Calculated properties

SiGe3 (P3m1, trigonal) (-1.5% biaxial strain in the (0001) plane) was studied in PBEsol0, where its calculated direct gap Eg,dir equals 1.913 eV.

HfTiCl8 (P2) was studied in PET-MAD-S 1.6+D3(BJ) (machine-learned potential), where its E_form equals -2.02 eV/atom.

Within DFT (LDA), aluminum bismuth selenide (Al2BiSe4) (P4/nnc, tetragonal) is found to have an E_form of -0.72 eV/atom.

Within DFT (PBEsol), rock salt ytterbium monoselenide (+2% biaxial strain in the (001) plane) is found to have a lowest optical phonon frequency at Γ (imaginary shown as negative) of 118.1 1/cm, a direction-averaged optical dielectric constant of 6.021, a direction-averaged n(0) of 2.454 and a birefringence (ne − no) of 0.015.

vanadium ruthenium oxide (VRuO4) (Cmmm, orthorhombic) (+2% biaxial strain in the (001) plane, other dimensions held) was studied in DFT (PBE), where its average nearest-neighbor distance equals 1.948 Å, its min. V–1NN distance equals 1.924 Å and its d_max from V to its first coordination shell equals 1.950 Å.

Within SevenNet-0+D3(BJ) (machine-learned potential), SiO2 (C2) is found to have an atomic volume of 17.2 Å³ per atom. As measured, SiO2 (P3221) has a volume of 12.56 Å³/atom (diffraction).

A two-dimensional crystal of zinc oxide was studied in HSE06@PBE, where its ionization potential (IP) equals 6.01 eV.

sinoite (disilicon dinitride oxide) (+1% biaxial strain in the (001) plane) was studied in DFT (PBEsol), where its energy difference ΔE with respect to the unstrained lattice equals 2.374 meV/atom and its average of the two in-plane principal stresses (tension taken as positive) equals 3.442 GPa.

NiAs-type CuSn (P63/mmc, hexagonal) (-3% uniaxial strain along [0001]) was studied in PET-OMat-S (machine-learned potential), where its lowest optical phonon frequency at Γ (imaginary shown as negative) equals 108.7 1/cm.

rock-salt ScAs (Fm-3m) was studied in DFT (PBE), where its density of states N(E) averaged over approximately EF ± 0.2 eV equals 0.136 states/eV per atom, its isotropic shear modulus μ (Hill approximation) equals 54.69 GPa, its VRH-averaged elastic modulus E equals 135.4 GPa, its elastic constant C11 equals 194.0 GPa, its elastic constant C12 equals 32.40 GPa and its elastic constant C44 equals 41.92 GPa.

TlKTeCl6 (P42/mmc, tetragonal) (at 3 GPa) was studied in DFT (LDA), where its a-axis length equals 6.707 Å, its cell length c equals 9.481 Å, its D_calc equals 4.546 g cm⁻³, its average nearest-neighbor distance equals 2.682 Å, its min. K–1NN distance equals 3.349 Å and its d_max from K to its first coordination shell equals 3.355 Å.

Within HSE06@PBE, ZrGe3Si2N8 (Pm) is found to have a calculated energy band gap of 3.48 eV.

A two-dimensional crystal of niobium molybdenum sulfide (NbMoS4) was studied in DFT (r2SCAN), where its work function Φ equals 6.17 eV.

zirconium nitride (P63/mmc, hexagonal) (-1% uniaxial strain along [0001]) was studied in DFT (r2SCAN), where its lowest optical phonon frequency at Γ (imaginary shown as negative) equals 132.1 1/cm.

Within DFT (PBE), AuSbO2 (P4mm, tetragonal) is found to have a lowest optical phonon frequency at Γ (imaginary shown as negative) of 52.51 1/cm.

In4N2PSb (Cm) (+2% biaxial strain in the (001) plane) was studied in DFT (PBEsol), where its atomic volume equals 22.2 Å³ per atom.